{"compound": "Ca6Te2S3Se", "space_group": "C2", "system": "at the lattice parameters of Sr6Te2S3Se", "method": "MS0", "computed energy band gap [eV]": 2.74}
{"compound": "ordered In0.6Al0.4Sb0.4As0.6", "space_group": "R3m", "system": "uniaxial [1-100] strain of +2%", "method": "r2SCAN0+SOC", "computed energy band gap [eV]": 0.83}
{"compound": "SnGe5S2Te4", "space_group": "Cm", "method": "LDA", "computed energy band gap [eV]": 0.43}
{"compound": "Co4Ni5", "space_group": "I4/mmm", "method": "PBEsol+DMFT", "computed energy band gap [eV]": 0.00}
{"compound": "KBiHf2O6", "space_group": "P4mm", "method": "HSE", "computed energy band gap [eV]": 4.56}
{"compound": "RbKAgAs", "space_group": "P21/m", "method": "PBEsol+D3", "computed energy band gap [eV]": 1.14}
{"compound": "BaSrAg2P2", "space_group": "P-3m1", "method": "M05-2X", "computed energy band gap [eV]": 2.77}
{"compound": "Na2LiInBr2Cl4", "space_group": "P1", "system": "uniaxial [100] strain of -0.8%", "method": "HSE", "computed energy band gap [eV]": 4.65}
{"compound": "VTa2", "space_group": "I4/mmm", "method": "HSE", "computed energy band gap [eV]": 0.00}
{"compound": "Au2MgSiS4", "space_group": "Pmn21", "method": "vdW-DF-cx", "computed energy band gap [eV]": 1.80}
{"compound": "ZrCuAg", "space_group": "P4/nmm", "system": "at the lattice parameters of ZrPdAg", "method": "vdW-DF", "computed energy band gap [eV]": 0.00}
{"compound": "Hf2TaSe4Te2", "space_group": "P3m1", "system": "uniaxial [1-100] strain of +1%", "method": "HSEsol+SOC", "computed energy band gap [eV]": 0.00}
{"compound": "Ba2BiSbO6", "space_group": "R-3", "method": "evGW0@PBEsol", "computed energy band gap [eV]": 2.97}
{"compound": "SrMgCd2Zn2", "space_group": "P-3m1", "method": "HSE", "computed energy band gap [eV]": 0.00}
{"compound": "AgNO3", "space_group": "R-3c", "method": "GW (G0W0@HSE06)", "computed energy band gap [eV]": 5.38}
{"compound": "Ba4SbCl5", "space_group": "Immm", "system": "on the lattice of Ba4AsCl5", "method": "DD-PBE0", "computed energy band gap [eV]": 2.55}
{"compound": "TaPt6Al", "space_group": "P4/mmm", "method": "HSE", "computed energy band gap [eV]": 0.00}
{"compound": "Sc3Au2Sn3", "space_group": "P-62m", "method": "HSE", "computed energy band gap [eV]": 0.00}
{"compound": "Au3Ag2Sn", "space_group": "R32", "system": "at the lattice parameters of Au3In2Sn", "method": "GGA-PBEsol", "computed energy band gap [eV]": 0.00}
{"compound": "AgCuCdSiTe4", "space_group": "I-4", "method": "HSE", "computed energy band gap [eV]": 1.16}
{"compound": "SrNi2As2", "space_group": "I4/mmm", "system": "biaxially strained by +1.5% in the (100) plane", "method": "HSE12s", "computed energy band gap [eV]": 0.00, "expt.": "unstrained SrNi2As2 (I4/mmm): band gap = 0 eV (a metal, no gap)"}
{"compound": "Heusler NbRu2Al", "system": "uniaxial [001] strain of -1.6%", "method": "WC", "computed energy band gap [eV]": 0.00}
{"compound": "Ti4GeSi7", "space_group": "P4mm", "system": "on the lattice of W4GeSi7", "method": "HSE", "computed energy band gap [eV]": 0.00}
{"compound": "TaWSe3S", "space_group": "Pm", "system": "biaxially strained by +0.75% in the (001) plane", "method": "HISS+SOC", "computed energy band gap [eV]": 0.00}
{"compound": "SbSeBr", "space_group": "P63mc", "method": "r2SCANh", "computed energy band gap [eV]": 1.40, "expt.": "SbSeBr (Pnma): band gap = 1.92 eV (single crystal, photoconductivity spectrum)"}
{"compound": "MoCu2", "space_group": "I4/mmm", "method": "HSEsol", "computed energy band gap [eV]": 0.00}
{"compound": "SbS2", "space_group": "C2/m", "system": "biaxially strained by +0.5% in the (001) plane", "method": "DD-r2SCANH", "computed energy band gap [eV]": 1.36}
{"compound": "Ag2ZnSnS4", "space_group": "I-4", "method": "GGA-PBEsol", "computed energy band gap [eV]": 0.37}
{"compound": "Mg2LaCu2", "space_group": "I4/mmm", "system": "at the lattice parameters of Mg2LaPt2", "method": "HSE", "computed energy band gap [eV]": 0.00}
{"compound": "HgO", "space_group": "P3221", "method": "r2SCAN+rVV10", "computed energy band gap [eV]": 1.32, "expt.": "HgO (Pnma): band gap = 2.19 eV (powder, photoconductivity)"}
{"compound": "Hf3VN", "space_group": "Pm-3m", "system": "at the lattice parameters of Hf3TiN", "method": "GGA-PBEsol", "computed energy band gap [eV]": 0.00}
{"compound": "Ag2ZnSiS2Te2", "space_group": "C2", "method": "HSE", "computed energy band gap [eV]": 1.64}